Calculated properties

| crystal | space group | system | theory | remark | CBM depth below vacuum [eV] | lab value |
|---|---|---|---|---|---|---|
| ε-InSe | - | sheet, 1-layer | optB88-vdW | - | 4.8 | InSe (layered, R3m): electron affinity = 4.45 eV (few layers) |
| Rb4PdPtC4(010) | No. 12 | slab thickness = 5.3 Å | HSE06@PBE | - | 0.7 | - |
| SnSb2Te4 | No. 166 | sheet, 2-layer slab | rev-vdW-DF2 | - | 4.5 | - |
| H4CdZnO4 | P2/m | sheet, 2 layers | r2SCAN | - | 1.5 | - |
| wurtzite InSb(11-20) | - | slab thickness = 4.6 Å | HSE03 | - | 3.5 | InSb (F-43m): electron affinity = 4.72 eV |
| gamma-CuI(110) | No. 216 | slab thickness = 10.6 Å | PBEsol | - | 3.0 | CuI (F-43m): electron affinity = 3 eV |
| ordered InTe0.25S0.75 | - | sheet | PBE+D3(BJ) | doubtful | 3.7 | - |
| MoSSe | Cm | sheet, 3 layers | PBE+D3(BJ) | doubtful | 4.2 | - |